Calculated properties

When a sheet of MoS2 (-1.2% biaxial strain in its plane) is calculated with PBE, the E_vac − E_CBM is 4.11 eV.
We ran r2SCAN on K3Bi in Fm-3m (2 GPa) and found that its average volume per atom is 35.1 Å^3/atom. In the lab, K3Bi (P63/mmc) at ambient pressure shows a volume of 45.17 Å³/atom (diffraction).
When Nb2W5 in C2/m (under uniaxial strain of +2% in the [100] direction, other dimensions fixed) is calculated with PBE, the average DOS within approximately ±0.2 eV of the Fermi level is 0.433 states/eV per atom.
When Ga2TeSe in P-6m2 is calculated with PBEsol+D3, the formation enthalpy is -0.43 eV/atom.
We ran r2SCAN on VMoC in P3m1 (+1% (11-20) biaxial strain, out-of-plane dimension fixed) and found that its average DOS within approximately ±0.2 eV of the Fermi level is 0.488 states/eV per atom, its Fermi-surface average of vF is 4.721 10⁵ m/s, its E_strained − E_unstrained is 4.428 meV per atom and its average in-plane stress (tensile positive) is 6.157 GPa.
When V5W5Si6 in Cm is calculated with PBE, the largest atomic spin magnetic moment is 0.000 Bohr magnetons.
When Ag2VO2F in P-1 is calculated with PBE+U, the average volume per atom is 14.0 Å^3/atom.
When Sn2CS2 in I4/mmm is calculated with PBEsol, the average DOS within approximately ±0.2 eV of the Fermi level is 0.281 states/eV per atom.